| crystal | space group | case | functional | result | experiment |
|---|---|---|---|---|---|
| Cu3AsS4 | I-42m | +3% uniaxial strain along [100] | BEEF-vdW | theoretical E_gap 0.0 eV | unstrained Cu3AsS4 (I-42m): band gap 1.2 eV |
| Al2Ga2N3P | Cmm2, No. 35 | - | r²SCAN | formation energy -0.8 eV per atom | - |